[PBE0-1/3] trirutile MgBi2O6, +1% uniaxial strain parallel to [001]: calculated smallest direct gap = 2.324 eV; vs experimental value: unstrained MgBi2O6 (trirutile, P42/mnm): band gap 1.66 eV (powder, UV-Vis diffuse reflectance)
[GGA-PBEsol] ordered Ta0.5Nb0.5VAl [Imm2]: volume = 15.2 Å³/atom
[r²SCAN] CaCdHf2O6 [Imm2]: mean electron mass = 0.47 m_e
[SCAN] ZrCd2 [Fddd], on the lattice of ZrSn2: density of states within about 0.2 eV of the Fermi level = 1.052 states/eV per atom
[DFT-LDA] ZrTi2RuN4 [R3m]: density of states within about 0.2 eV of the Fermi level = 0.254 states/eV per atom
[PET-OMat-S (machine-learned potential)] TiNbGaAl [Pmmm], -1% biaxial strain in the (100) plane (remark: without LO-TO splitting): top optical phonon = 321 cm-1
[r²SCAN] ordered RbSbS0.5TeSe0.5 [P1]: lowest optical phonon at the zone centre (negative if imaginary) = 20.94 cm⁻¹, mean electronic relative permittivity = 6.039, long-wavelength refractive index (mean over directions) = 2.458
[HSEsol] TiMnRhGe [F-43m] (remark: without LO-TO splitting): top optical phonon = 291 cm-1
[HSE] SnSe2O6 [P21/c], +2.4% (100) biaxial strain, out-of-plane dimension fixed: lowest optical phonon at the zone centre (negative if imaginary) = 38.57 cm⁻¹
[HISS] LaFeO3 [Imma] (remark: doubtful): calculated band gap = 2.74 eV
[PBEsol+SOC] VMo3Ru4 [P-6m2]: density of states within about 0.2 eV of the Fermi level = 1.102 states/eV per atom, largest spin moment on one atom = 0.543 μB, largest orbital moment on one atom, in size = 0.014 μB
[GGA-PBEsol] GaAl6BN8 [F-43m], pressurized to 3 GPa: calculated smallest direct gap = 3.094 eV